DFT results

ordered WSe$_{0.5}$Te$_{1.5}$ (Pm, No. 6) by r2SCAN+D3(BJ) => a 6.252 Å, b lattice parameter 3.431 Å, lattice parameter c 13.97 Å, conventional unit-cell parameter β 90.04 deg
ordered Zr$_{0.5}$Ti$_{0.5}$O$_2$ (I$\bar{4}$m2, No. 119), Pd-for-Ti substitution, dopant: Pd, 11.1% by GGA-PBE => a 3.930 Å, lattice parameter c 10.24 Å, avg. dopant–NN distance (6 neighbors) 2.033 Å, ΔV/V (per-atom volumes) 0.362 %
Hf$_2$TiS$_3$Se$_3$ (P3m1, No. 156) by PBE+D3(BJ) => a 3.583 Å, lattice parameter c 17.55 Å
Ni$_2$SiO$_4$ (Fd$\bar{3}$m, No. 227), Ga-for-Si substitution, sublattice concentration 1/4 by GGA-PBEsol => a 8.061 Å, avg. dopant–NN distance (4 neighbors) 1.869 Å, ΔV/V (per-atom volumes) 1.502 %
W$_{12}$PS$_{11}$Se$_{12}$, ultrathin sheet by GGA-PBE => a 11.30 Å, vertical height h between the lowest and highest atoms 3.250 Å
Mg$_3$Al$_2$O$_6$ (R3m, No. 160), N-for-O substitution (site 1 of 6), dopant: N, 16.7% by GGA-PBEsol => a 3.142 Å, lattice parameter c 41.47 Å, avg. dopant–NN distance (4 neighbors) 2.014 Å, ΔV/V (per-atom volumes) 2.256 %
HfGeTe$_4$ (Cmc2$_1$, No. 36) by GGA-PBE => a 4.021 Å, b lattice parameter 16.97 Å, lattice parameter c 11.07 Å, D$_{calc}$ 6.694 g/cm^3, mean distance to the closest neighbouring atom 2.755 Å, smallest interatomic separation 2.711 Å [expt.: a = 3.979, b = 15.953, c = 10.973 Å (290 K, diffraction, on the paper's own axes), density = 7.35 g/cm³ (orthorhombic, 113 K, X-ray density)]
w-BN (P63mc), S substituting for N, 1 in 36 by GGA-PBE => a 2.572 Å, lattice parameter c 4.258 Å, avg. dopant–NN distance (4 neighbors) 1.796 Å, ΔV/V (per-atom volumes) 2.150 %
As$_2$Se$_3$ (C2/m, No. 12) by PBE+D3(BJ) => a 13.24 Å, b lattice parameter 3.750 Å, lattice parameter c 9.274 Å, D$_{calc}$ 5.611 g/cm^3, mean distance to the closest neighbouring atom 2.537 Å, conventional unit-cell parameter β 96.05 deg [expt.: a = 13.37, b = 3.73, c = 9.31 Å (powder, diffraction, on the paper's own axes); As2Se3 (amorphous, glass): density = 4.64 g/cm³]
TaNbCN (R3m, No. 160) by r²SCAN => a 3.148 Å, lattice parameter c 15.47 Å
YCuAsP (P4/nmm, No. 129), Pb-for-As substitution, dopant: Pb, 25% by GGA-PBEsol => a 3.863 Å, lattice parameter c 9.572 Å, avg. dopant–NN distance (8 neighbors) 2.925 Å, ΔV/V (per-atom volumes) 3.845 %
CSi3 (Pm) by GGA-PBEsol => a 6.107 Å, b lattice parameter 3.321 Å, lattice parameter c 8.682 Å
CaZn$_2$As$_2$ (P$\bar{3}$m1, No. 164) by GGA-PBE => a 4.193 Å, lattice parameter c 7.035 Å, D$_{calc}$ 4.972 g/cm^3, mean distance to the closest neighbouring atom 2.640 Å, smallest interatomic separation 2.544 Å [expt.: a = 4.162, c = 7.01 Å (CaAl2Si2 type, X-ray diffraction), density = 5.06 g/cm³ (CaAl2Si2 type, X-ray density, X-ray diffraction)]
Nb2WMoS8 (Pmm2), Sb substituting for Nb (site 1 of 2), 1 in 8 by r2SCAN+D3(BJ) => a 3.256 Å, b lattice parameter 12.22 Å, lattice parameter c 5.694 Å, avg. dopant–NN distance (6 neighbors) 2.561 Å, ΔV/V (per-atom volumes) 1.022 %
Ba$_2$SnO$_4$ (Pbam, No. 55) by r²SCAN => a 6.468 Å, b lattice parameter 10.58 Å, lattice parameter c 3.452 Å
Al$_3$P$_2$As (P3m1, No. 156), Ge-for-Al substitution (next to 4 P), sublattice concentration 1/12 by GGA-PBEsol => a 3.925 Å, lattice parameter c 9.553 Å, avg. dopant–NN distance (4 neighbors) 2.402 Å, ΔV/V (per-atom volumes) -0.100 %